Compound, Space group, Case, Functional, Remark, Result, measured
tetragonal CrSi2, No. 123, -, rVV10, not the ground state, longitudinal wave velocity of the polycrystalline aggregate 7.535 km/s; polycrystalline shear wave velocity 4.315 km/s; θD from the mean sound velocity 593.9 K, "CrSi2 (P6222): Debye temperature 793 K (single crystal, from elastic constants, from the single-crystal elastic constants of Nakamura)"
cubic BiIn4P3, No. 215, -, LDA, -, calculated band gap 0.00 eV, -
monoclinic SnZnLi2STe3, No. 8, -, PBEsol, -, average electron effective mass 0.22 mₑ, -
tetragonal BiVNbTi, No. 139, "biaxial ε∥ = +0.5%, (100) plane", LDA, -, calculated band gap 0.00 eV, -
orthorhombic ZrWO4, No. 44, with the lattice vectors of WMoO4, PBEsol, -, avg. NN distance rNN 1.885 Å; mean bond length between the Zr site and its 5 nearest neighbours 2.000 Å, -
rhombohedral Ir3CoSb4TeSe3, No. 146, -, PBEsol, -, calculated band gap 0.50 eV, -
Sr4ZnIn, P4/mmm, -2.4% uniaxial strain along [001], r2SCAN, -, softest optical mode frequency at q = 0 (negative if unstable) 35.68 1/cm, -
triclinic CdZn3Sb8, No. 1, -, r2SCAN, -, formation enthalpy -0.07 eV atom⁻¹, -
rhombohedral ZnGaInO4, No. 160, uniaxial strain ε = -3% along [11-20], LC-ωPBE, -, volume per atom 11.3 Å^3/atom, -
LuScZnIn, I4/mmm, -3% biaxial strain in the (110) plane, r2SCAN, -, volume per atom 21.0 Å^3/atom, -
rhombohedral Cu2Pt6Ca3Sr, No. 160, -, r2SCAN, -, volume per atom 18.4 Å^3/atom, -
rhombohedral KBrCl2, No. 166, -, vdW-DF2, -, formation enthalpy -1.28 eV atom⁻¹, -
Mg5STe4, I-4m2, -, r2SCAN, -, a-axis length 4.479 Å; c lattice constant 31.01 Å; crystallographic density Dx 3.544 g/cm³; avg. NN distance rNN 2.703 Å, -
rhombohedral NiMo3Ta2, No. 166, -, mBEEF, -, DOS within ~0.2 eV of EF 1.207 states/eV per atom, -
cubic ZnMnIn2F6, No. 225, "biaxial ε∥ = +1%, (110) plane", HSE06, -, volume per atom 15.1 Å^3/atom, -
orthorhombic CaMg3O4, No. 47, -, r2SCAN, -, calculated direct band gap 4.871 eV, -
hexagonal AgKTe, No. 194, -, HSEsol, -, calculated band gap 1.31 eV, -
SiSn, Pmma, at 4 GPa, HSE06, -, calculated band gap 0.27 eV, -
tetragonal Pt8Ta, No. 139, "+1.6% strain along [100], no Poisson relaxation", PET-OMat-S (machine-learned potential), without LO-TO splitting, top zone-centre optical mode 166 1/cm, -
tetragonal Na2K2SeTe, No. 99, -, PBEsol, -, formation enthalpy -1.03 eV atom⁻¹, -
orthorhombic WTiTaSi6, No. 42, -, PBEsol, -, softest optical mode frequency at q = 0 (negative if unstable) 111.6 1/cm; electron-phonon coupling constant λ 0.299; electronic mean free path at room temperature 9.595 nm, -
rhombohedral Bi4SeTe5, No. 166, uniaxial strain ε = -0.8% along [1-100], HSE06, -, calculated band gap 0.72 eV, -
NaRbAu2, P4/mmm, -, PBEsol, without LO-TO splitting, top zone-centre optical mode 169 1/cm, -
monoclinic Zn2HgCdTe3Se, No. 8, -, PET-OMat-S (machine-learned potential), -, formation enthalpy -0.41 eV atom⁻¹, -
hexagonal Cu2Ni3La, No. 191, "+2.4% biaxial strain in (0001), no Poisson relaxation", r2SCAN, -, avg. NN distance rNN 2.553 Å; distance from copper to the closest atom in its first coordination shell 2.466 Å; longest Cu bond length in the first coordination shell 2.466 Å, -
cubic ZrLu3O, No. 221, -, OFR2, -, calculated band gap 0.00 eV, -
triclinic Ga3Al2InN6, No. 1, -, optB88-vdW, -, directionally averaged hole effective mass (harmonic mean) 0.520 mₑ, -
monoclinic Ag4SrBa3S6, No. 8, -, r2SCAN, -, softest optical mode frequency at q = 0 (negative if unstable) 38.82 1/cm, -
tetragonal BiLi3S4, No. 121, -, r2SCAN, -, volume per atom 22.4 Å^3/atom, -
trigonal Ge3Si5C8, No. 156, -, PBEsol, -, softest optical mode frequency at q = 0 (negative if unstable) 85.08 1/cm; mean clamped-ion dielectric constant 7.469; lattice thermal conductivity (κxx + κyy + κzz)/3 at room temperature 182.1 W/(m·K); phonon thermal conductivity κph in the plane normal to c at room temperature 225.5 W/(m·K); directionally averaged lattice thermal conductivity at room temperature without isotope scattering 254.9 W/(m·K); directionally averaged long-wavelength refractive index 2.733, -
orthorhombic CdBeSeTe, No. 25, -, LDA, -, calculated direct band gap 0.834 eV, -
InAsS, P21/m, -, r2SCAN, -, "a-axis length 4.033 Å; cell parameter along the b axis 3.874 Å; c lattice constant 8.520 Å; crystallographic density Dx 5.553 g/cm³; avg. NN distance rNN 2.535 Å; ∠(a, c) of the conventional cell 94.79 °", -